- rubidium sulfide (Rb2S) (space group P-62m): r2SCAN+rVV10 total magnetic moment per atom 0.0 μB/atom
- TlBS3 (space group P2_1/c): r2SCAN+rVV10 volume per atom 21 Å³/atom; vs measured: volume 21.44 Å³/atom (diffraction)
- YZrPd2 (space group Fm-3m): GGA-PBE total magnetic moment per atom 0.0 μB/atom
- Si3As2P (space group Amm2): r²SCAN volume per atom 25 Å³/atom
- LiBa2PtO6 (space group Fm-3m): r²SCAN volume per atom 13 Å³/atom
- Mn2HF3 (space group Cc): r2SCAN+U maximum spin polarization of the current over all directions 0.0 %, maximum altermagnetic splitting ΔE_max 0.00 eV, mean altermagnetic band splitting 0.000 eV, stabilization energy of the best altermagnetic state over the best non-altermagnetic state 0.0 meV per magnetic atom
- lithium dihydrogen arsenate (LiH2AsO4) (space group P4_2cm): r2SCAN+rVV10 total magnetic moment per atom 0.0 μB/atom
- (NH4)2S4 (space group I-42d): DD-RSH-CAM calculated Eg^dir − Eg (DD-RSH-CAM) 0.00 eV
- Ba6EuTe7 (space group R-3): GGA-PBE largest local moment 6.89 Bohr magnetons, magnetization 0.14 T, energy of the lowest non-ferromagnetic order relative to the ferromagnetic state 0.0 meV per magnetic atom
- RbPd3AsTe3 (space group R3m): r2SCAN+rVV10 density ρ 6.04 g/cm³, energy relative to competing phases 128 meV/atom, cohesive energy Ec 3.52 eV atom⁻¹
- CrMoO4 (space group P1): r2SCAN+U volume per atom 11 Å³/atom
- Ta5ReRu2Os2 (space group R-3m), NSP calculation: GGA-PBE G 71 GPa, E 195 GPa